Compound	Space group	Case	Functional	Remark	Result	observed
calcium vanadium nitride (Ca<sub>2</sub>VN<sub>3</sub>)	Cmc2<sub>1</sub>	neutral vacancy on the N sublattice (5-fold site), 36-atom cell, from the pure elements	r2SCAN	-	defect formation energy 3.53 eV	-
palladium nickel telluride (PdNiTe)	Pnma	(010) facet, 3.7 Å film	PBEsol	-	E<sub>vac</sub> − E<sub>CBM</sub> 4.49 eV	-
M'-YTaO4	P2/c	Ca substituting for Y, 1 in 4	PBEsol	doubtful: the moment doesn't fit the electron count, so bands are partly filled on this k-mesh	M<sub>tot</sub> per cell 0.734 Bohr magnetons; largest atomic spin magnetic moment 0.054 Bohr magnetons	-
IrPTe (010) surface	Pmn2<sub>1</sub>	4.9 Å film	r2SCAN	-	surface energy 1.29 J/m^2	-
Au<sub>2</sub>Cu intermetallic	Pnma	(010) facet, 4.0 Å film	PBEsol	doubtful	near-Fermi-level density of states (DOS, window half-width ≈ 0.2 eV) 0.310 states/eV per atom	-
calcium nickel zinc antimonide (Ca<sub>3</sub>Ni<sub>2</sub>Zn<sub>2</sub>Sb<sub>4</sub>)	P-3m1	Cu incorporated on the Zn sublattice, 1 in 6	HSE06	-	near-Fermi-level density of states (DOS, window half-width ≈ 0.4 eV) 0.409 states/eV per atom	-
Mg14CuBi	P-6m2	Al substituting for Mg (next to 12 Mg), 7.14% Al	HSE12s	-	near-Fermi-level density of states (DOS, window half-width ≈ 0.4 eV) 0.355 states/eV per atom	-
PdNi	C2/m	(001) surface, 8.6 Å film	PBEsol	-	near-Fermi-level density of states (DOS, window half-width ≈ 0.2 eV) 1.504 states/eV per atom; spin polarization around the Fermi energy -75.16 %; largest atomic spin magnetic moment 0.812 Bohr magnetons	-
Ga2Te5	I4/m	S substituting for Ga, 1 in 8	r2SCAN	-	calculated largest energy gap near the Fermi level 0.508 eV; calculated energy gap between occupied and unoccupied states 0.101 eV	Ga2Te5 (I4/m): smallest direct gap 1.36 eV (film, optical absorption corrected for scattering)
FeSb2O6	P42/mnm	(100) surface, 9.4 Å film	N12	doubtful	spin polarization around the Fermi energy -59.73 %	-
Cs2IrCl4I2	I4/mmm	-	r2SCAN	-	near-Fermi-level density of states (DOS, window half-width ≈ 0.4 eV) 0.638 states/eV per atom; spin polarization around the Fermi energy -40.95 %; largest atomic spin magnetic moment 0.549 Bohr magnetons	-
InAl<sub>3</sub>PAs<sub>3</sub> (11-20) surface	R3m	10.1 Å film	HISS	-	E<sub>vac</sub> − E<sub>CBM</sub> 4.25 eV	-
indium niobium oxide (InNbO<sub>4</sub>)	P2/c	Li incorporated on the In sublattice, 1 in 8	r2SCAN	-	energy of substitution 4.20 eV	-
Fe<sub>4</sub>CoPt<sub>3</sub> intermetallic	I4/mmm	(100) facet, 3.8 Å film	HSE06	doubtful: the cells may be in different spin or electronic states, so their differences needn't come from the stated change	work function Φ 4.58 eV	-
GeSb2Te4	R3m	-	r2SCAN+rVV10	-	unit-cell edge length a 4.248 Å; c 42.01 Å; mass per unit volume 6.272 g/cm³; average distance from each atom to its closest neighbor 2.970 Å; mean spacing of neighbouring layers 14.00 Å	GeSb2Te4 (stable, layered, R-3m): density 6.467 g/cm³ (calculated from lattice parameters)
manganese silicide (Mn<sub>5</sub>Si)	P-62m	-	PET-OMat-S (machine-learned potential)	-	frequency of the lowest Γ-point optical mode (negative values denote imaginary frequencies) 134.8 1/cm	-
Sn<sub>2</sub>InSbSe<sub>5</sub>	P2<sub>1</sub>	Bi incorporated on the Sn sublattice (2-fold site), 1 in 8	r2SCAN+rVV10	-	energy of substitution 0.66 eV	-
cesium sodium arsenide (Cs<sub>3</sub>Na<sub>3</sub>As<sub>2</sub>)	R-3m	neutral vacancy on the Cs sublattice (13-fold site), 32-atom cell	PBEsol	doubtful: the moment doesn't fit the electron count, so bands are partly filled on this k-mesh	M<sub>tot</sub> per cell 0.827 Bohr magnetons; largest atomic spin magnetic moment 0.125 Bohr magnetons	-
Ti<sub>5</sub>NbRu<sub>6</sub> intermetallic	Immm	-	HSE06	doubtful: it includes the strain energy of another functional's geometry	enthalpy of formation -0.91 eV per atom	-
Y<sub>8</sub>RuCu<sub>2</sub> intermetallic	C2/m	(110) facet, 9.6 Å film	HSE06	doubtful: it includes the strain energy of another functional's geometry	surface energy 1.10 J/m^2	-
Ti<sub>3</sub>Ni<sub>13</sub> intermetallic	P-6m2	Co incorporated on the Ni sublattice (next to 8 Ni and 4 Ti), 1 in 39	r2SCAN	doubtful	energy of substitution 0.38 eV	-
TaNbMoMn intermetallic	F-43m	-	PBEsol	-	near-Fermi-level density of states (DOS, window half-width ≈ 0.2 eV) 0.709 states/eV per atom; mean carrier speed at the Fermi energy 4.501 10⁵ m/s; arithmetic mean of the Voigt and Reuss shear moduli 100.4 GPa; aggregate Young's modulus Y (VRH) 264.3 GPa; c<sub>11</sub> 430.8 GPa; c<sub>12</sub> 143.3 GPa	-
Mg2CdZnTe4	R3m	-	MACE-MPA-0 (machine-learned potential)	-	c<sub>44</sub> 11.07 GPa; Hill-averaged Poisson ratio 0.337; speed of sound (longitudinal, polycrystalline) 3.474 km s⁻¹; aggregate shear-wave velocity V<sub>S</sub> 1.723 km s⁻¹; θ<sub>D</sub>^el 178.0 K	-
barium magnesium bismuth hydride (BaMgBiH)	P3m1	(11-20) facet, 12.0 Å film	HSE06	-	calculated band-gap energy 1.76 eV	-
WTi<sub>2</sub>Si<sub>2</sub>C<sub>5</sub>	R3m	-	HSE06	doubtful: it includes the strain energy of another functional's geometry	enthalpy of formation 0.01 eV per atom	-
Mg2Cd5HgTe8	Cm	-	HSE06	-	calculated largest energy gap near the Fermi level 1.670 eV; calculated energy gap between occupied and unoccupied states 1.670 eV	-
Hg<sub>2</sub>Mg<sub>2</sub>SSe<sub>3</sub>	Cm	-	r2SCAN	-	m<sub>e</sub>* 0.08 m₀	-
TiAgIn intermetallic	C2/m	(100) facet, 21.4 Å film	PET-OMat-S (machine-learned potential)	-	surface energy 1.09 J/m^2	-
AlB2-type YB<sub>2</sub>	-	Pd incorporated on the Y sublattice, 1 in 18	HSE06	-	near-Fermi-level density of states (DOS, window half-width ≈ 0.4 eV) 0.230 states/eV per atom	-
Hg<sub>2</sub>Zn<sub>2</sub>SeTe<sub>3</sub>	R3m	P incorporated on the Se sublattice, 1 in 4	r2SCAN	-	energy of substitution 1.40 eV	-
BaMnS<sub>2</sub>O<sub>8</sub>	R-3	neutral Mn on the S site, 36-atom cell, from the pure elements	r2SCAN	doubtful	defect formation energy 0.97 eV	-
Cd5Zn2S4Se3	R3m	neutral Cd vacancy (site 5 of 5), 42-atom cell	r2SCAN	-	average displacement of first-nearest-neighbor atoms away from the defect site -0.284 Å; max. displacement of host atoms 0.291 Å	-